DFT results

crystal & space group & system & lab value & functional & remark & result \\
\hline
Ga$_{4}$PAsSb$_{2}$ & Cm & -3% biaxial strain in (001), no Poisson relaxation & - & PBE & - & energy relative to the unstrained cell 21.04 meV/atom; mean in-plane stress, positive in tension -4.514 GPa \\
Sr$_{2}$TeO$_{5}$ & C2/c & - & - & SevenNet-0 (machine-learned potential) & without LO-TO splitting & highest zone-center phonon 678 cm-1 \\
La2CoZrO6 & Fm-3m & - & - & PBE & not the ground state; doubtful & density of states within about 0.2 eV of the Fermi level 0.566 states/eV per atom; spin polarisation near the Fermi level -71.07 % \\
Sr$_{2}$CrAlO$_{5}$ & Ima2 & - & - & PBE+U & - & largest spin moment on one atom 2.900 μB \\
ReSTe & P-6m2 & - & ReSTe (F-43m): volume = 21.19 Å³/atom (diffraction) & PBE+D3(BJ) & - & volume 20.2 Å³/atom \\
SnSi$_{3}$O$_{8}$ & C2/m & strained +1.5% in shear between [100] and [010] & - & LDA & - & computed smallest direct gap 2.811 eV \\
WReSnSe$_{6}$ & Cm & +2% biaxial strain in (001), no Poisson relaxation & - & PBE+D3(BJ) & - & energy relative to the unstrained cell 6.321 meV/atom; mean in-plane stress, positive in tension 2.295 GPa \\
Cd$_{2}$ZnCl$_{6}$ & - & isolated sheet, +3.6% in-plane biaxial strain & - & SevenNet-0 (machine-learned potential) & - & lowest optical phonon at the zone centre (negative if imaginary) 41.70 cm⁻¹ \\
SnGeO$_{4}$ & Cmmm & +3% axial strain in the [001] direction & - & PBEsol & - & volume 10.9 Å³/atom \\
hafnium germanate & Pc & - & - & LDA & doubtful & hole mass (harmonic mean over directions) 3.276 m_e \\
cubic perovskite cesium lead bromide & - & -1.2% axial strain in the [110] direction & - & rSCAN & - & electron effective mass 0.24 m_e \\
PtSn$_{2}$ & P$\bar{3}$m1 & - & - & LDA & - & density of states within about 0.2 eV of the Fermi level 0.454 states/eV per atom; mean Fermi velocity 9.498 10⁵ m/s \\
Li$_{5}$Cl$_{4}$Br & I4/mmm & - & - & PBEsol & - & volume 17.0 Å³/atom \\
rock-salt indium nitride & - & - & InN (P63mc): Debye temperature = 660 K (calorimetric, fit over narrow temperature range, heat capacity Debye fit) & LDA & - & Poisson's ratio (Hill average) 0.263; longitudinal speed of sound in a polycrystal 6.233 km/s; transverse speed of sound in a polycrystal 3.535 km/s; elastic Debye temperature 507.5 K \\
Sr2Fe2OS2F2 & I4/mmm & +1% uniaxial strain along [100] & unstrained Sr2Fe2OS2F2 (I4/mmm): ordered moment = 3.3 μB (for Fe, 12 K, neutron powder diffraction) & PBE & - & density of states within about 0.2 eV of the Fermi level 0.393 states/eV per atom; largest spin moment on one atom 3.423 μB; energy relative to the unstrained cell 0.387 meV/atom; uniaxial stress, positive in tension 0.967 GPa \\
MnGa$_{4}$ & Im$\bar{3}$m & biaxial ε$_{∥}$ = +2.4%, (001) plane & - & MACE-MPA-0 (machine-learned potential) & - & volume 18.4 Å³/atom \\